DFT results

- InLaLi₂ [Fm-3m]: DFT-PBE DOS within ~0.2 eV of EF 0.301 states/eV per atom, ⟨vF⟩ 3.632 10⁵ m/s, VRH shear modulus G 26.65 GPa, Young's modulus (Voigt–Reuss–Hill average) 65.03 GPa, elastic constant C11 74.34 GPa, elastic constant C12 20.92 GPa
- HfTiN2 [P4/mmm]: DFT-PBEsol length of lattice vector a 3.095 Å, unit-cell edge length c 4.362 Å, crystallographic density Dx 10.11 g/cm3, mean nearest-neighbor separation 2.181 Å
- ordered In₀.₇₅Ga₀.₂₅N [P3m1], +2% isotropic strain within the (0001) plane: CHGNet 0.3.0 (machine-learned potential) strain energy per atom 5.889 meV atom⁻¹, mean in-plane stress (negative in compression) 3.073 GPa
- WTa₂C₃ [C2/m]: DFT-PBEsol mean atomic volume 11 Å³/atom
- PtMoTe4 [P2/m]: r2SCAN+rVV10 DOS within ~0.2 eV of EF 0.603 states/eV per atom
- AlZr₂Ti [R-3m]: DFT-PBE magnetization M 0.0 μB per atom
- Ta2MoCo9 [R3m]: PW91 (remark: doubtful: it includes the strain energy of another functional's geometry) formation energy -0.2 eV/atom
- ordered Hf₀.₂₅Zr₀.₇₅S₂ [I-42m]: revPBE reciprocal of the direction-averaged inverse hole effective mass 0.476 mₑ
- ordered RbCl₀.₆Br₀.₄ [Immm]: HSE06@PBE calculated smallest valence-to-conduction band gap at the same k-point 5.688 eV
- caesium dihydrogen arsenate [P2₁/m]: MACE-MPA-0 (machine-learned potential) (remark: without LO-TO splitting) maximum zone-center phonon frequency (no LO-TO splitting) 2865 cm-1
- ZrZnCSe [P3m1]: DFT-PBE min. optical phonon freq. at Γ (imag. as negative) 74.11 cm-1
- cobalt difluoride [P4₂/mnm]: WC highest spin moment of any atom 2.602 μB; vs measured: ordered moment = 2.57 μB (for Co, at a low temperature)
- double perovskite ReBa₂LiO₆: GW (G0W0 from PBE) calculated energy band gap 3.4 eV
- tin(IV) oxide [Fd-3m]: MACE-MPA-0+D3(BJ) (machine-learned potential) mean atomic volume 30 Å³/atom; vs measured: SnO2 (P42/mnm): volume = 11.92 Å³/atom (diffraction)
- RuNbN2 [I41/amd], on the lattice of TiNbN2: DFT-r2SCAN DOS within ~0.2 eV of EF 0.636 states/eV per atom
- Ti [P6/mmm]: MACE-MPA-0 (machine-learned potential) min. optical phonon freq. at Γ (imag. as negative) 86.36 cm-1